Calculated properties

formula; space group; system; functional; remark; result; lab value
rhombohedral NaLa2FeO6 (sodium lanthanum iron oxide); R-3; -; SevenNet-0 (machine-learned potential); -; softest optical mode frequency at q = 0 (negative if unstable) 88.11 cm⁻¹; -
trigonal lithium strontium orthosilicate (Li2SrSiO4); P3121; +1.12% shear strain between [11-20] and [1-100]; DFT (PBEsol); -; "avg. NN distance r_NN 1.833 Å; shortest O–neighbor distance in the first coordination shell 1.648 Å; largest O–ligand distance in the first coordination shell 1.656 Å"; -
orthorhombic Sn3Hf3N8 (tin hafnium nitride); Imm2; on the lattice of Sn3Ge3N8; SCAN; -; calculated energy band gap 2.29 eV; -
hexagonal WSb (tungsten antimonide); P63/mmc; on the lattice of CrSb; revTPSS; doubtful; Fermi-surface average of v_F 3.300 10⁵ m/s; -
trigonal Sb2PI; P3m1; at 4.5 GPa; r2SCAN+D3(BJ); -; volume per atom 25.9 A^3/atom; -
monoclinic Nb-Pt-Zn compound Nb4PtZn; C2/m; -; PBE+rVV10L; doubtful: it includes the strain energy of another functional's geometry; ΔH_f -0.09 eV/atom; -
hexagonal PrCo9P5 (praseodymium cobalt phosphide); P63/mmc; -; DFT (PBE); -; ΔH_f -0.68 eV/atom; -
monoclinic Al6PAs2Sb3; Pm; -; RPBE; -; hole eff. mass (directional harmonic avg.) 0.233 m0; -
K2La2V3O10; I4/mmm; -; r2SCAN meta-GGA; -; magnetic moment per atom 0.18 μB/atom; -
TiIrCoNi; Pmmm; -; DFT-LDA; -; volume per atom 11.9 A^3/atom; -
NaLiNb2O6; R3; -; rev-vdW-DF2; -; calculated energy band gap 3.19 eV; -
Ga3AlO6; Cm; +1.5% shear strain between [100] and [010]; HSE06@PBE; -; calculated energy band gap 4.15 eV; Al0.5Ga1.5O3 (alloy, monoclinic beta, C2/m): band gap = 5.15 eV (film, XPS energy loss onset)
cubic SrMgFeH6 (strontium magnesium iron hydride); F-43m; on the lattice of BaMgFeH6; r2SCAN meta-GGA; -; calculated energy band gap 2.01 eV; -
orthorhombic Ge2BiSb3Se8; C222; -; DFT (PBE); -; "lattice constant a 8.161 Å; lattice constant b 11.43 Å; unit cell dimension c 8.155 Å; density 5.898 g/cm³; avg. NN distance r_NN 2.837 Å"; -
tetragonal copper monoxide (CuO); P42/mmc; +1.5% biaxial strain in the (001) plane; PET-OMAD-S (machine-learned potential); -; softest optical mode frequency at q = 0 (negative if unstable) 163.7 cm⁻¹; -
tetragonal Pb2BiTaO6 (lead bismuth tantalum oxide); P4/mmm; -; r2SCAN meta-GGA; -; density of electronic states g(E) within roughly 0.2 eV on either side of the Fermi level 0.148 states/eV per atom; -
orthorhombic AlGa2P3 (aluminum gallium phosphide); Imm2; -; HSE06@PBE; -; calculated energy band gap 2.28 eV; -
fcc copper; -; -; DFT (PBEsol); -; "density 9.232 g/cm³; avg. NN distance r_NN 2.528 Å; lattice constant a 3.576 Å; mean distance between the copper site and the 12 closest atoms 2.528 Å"; density = 8.92 g/cm³ (annealed), a = 3.61 Å (cubic)
monoclinic Hf3NbSe8 (hafnium niobium selenide); C2/m; -; DFT-LDA; -; mean distance between the niobium site and the 6 closest atoms 2.558 Å; -
monoclinic SnPbBr4 (tin lead bromide); P2/m; -; rev-vdW-DF2; -; volume per atom 34.6 A^3/atom; -
monoclinic Hf3CN2; P2/m; +3% biaxial strain in the (100) plane; r2SCAN meta-GGA; -; "lattice constant a 5.492 Å; lattice constant b 3.315 Å; unit cell dimension c 8.122 Å; density 12.93 g/cm³; avg. NN distance r_NN 2.267 Å; shortest Hf–neighbor distance in the first coordination shell 2.254 Å"; -
tetragonal Cd2HfPbO6 (cadmium hafnium lead oxide); I4/m; -; SevenNet-0 (machine-learned potential); -; softest optical mode frequency at q = 0 (negative if unstable) -211.2 cm⁻¹; -
trigonal PbSi3C3Sn; P3m1; -3% uniaxial strain along [11-20]; rev-vdW-DF2; doubtful: the cells may differ in a second way, such as a distortion that only some of them made, so their differences needn't come from the stated change; "density 6.089 g/cm³; average lateral strain 0.424 %"; -
cubic Ni2InGe (nickel indium germanide); Fm-3m; -; DFT (PBE); -; volume per atom 14.4 A^3/atom; -
trigonal ordered CdSe0.5Te0.5; P3m1; +1.6% biaxial strain in the (0001) plane; DFT (PBE); doubtful: the gap is so narrow that the bands may be inverted; hole eff. mass (directional harmonic avg.) 0.110 m0; -
monoclinic ordered Hf0.75Zr0.25N; C2/m; +2% uniaxial strain along [001], other dimensions held; rev-vdW-DF2; -; density of electronic states g(E) within roughly 0.2 eV on either side of the Fermi level 0.304 states/eV per atom; -
tetragonal LaGe2TaO8; I-4m2; -; revPBE; -; ΔH_f -2.20 eV/atom; -
bcc wolfram; -; -; DFT-LDA; -; bulk modulus 347 GPa; bulk modulus = 312 GPa
monoclinic ordered In0.75Ga0.25P0.25As0.75; Pm; -2.4% biaxial strain in the (100) plane; PET-MAD-S 1.6+D3(BJ) (machine-learned potential); -; "E(ε) − E(0) 7.833 meV per atom; mean in-plane stress (negative in compression) -2.082 GPa"; -
AlB2-type zirconium boride; -; -; PET-OMAD-S (machine-learned potential); -; "Voigt–Reuss–Hill shear modulus 201.2 GPa; Hill-averaged Young's modulus 463.1 GPa; elastic tensor component C11 512.5 GPa; elastic tensor component C12 48.81 GPa; elastic tensor component C13 129.3 GPa; elastic tensor component C33 356.6 GPa"; shear modulus = 220 GPa (ceramic), Young's modulus = 500 GPa (ceramic, 298 K, hot-pressed, transverse direction, some anisotropy, pulse-echo), C11 = 568 GPa (hexagonal), C12 = 56.9 GPa (single crystal, 300 K), C13 = 121 GPa (hexagonal), C33 = 436 GPa (single crystal, 300 K, rectangular parallelepiped resonance)
rhombohedral strontium titanium trioxide (SrTiO3); R3m; on the lattice of BaTiO3; r2SCAN meta-GGA; -; CBM effective mass 1.16 m0; SrTiO3 (Pm-3m): electron mass = 1.8 mₑ (roughly, a density-of-states mass, at light doping, below 9 K, from the electronic specific heat, on Nb-doped single crystals)
trigonal Nb3CS2; P-3m1; at 3 GPa; DFT (PBEsol); -; volumetric strain -1.518 %; -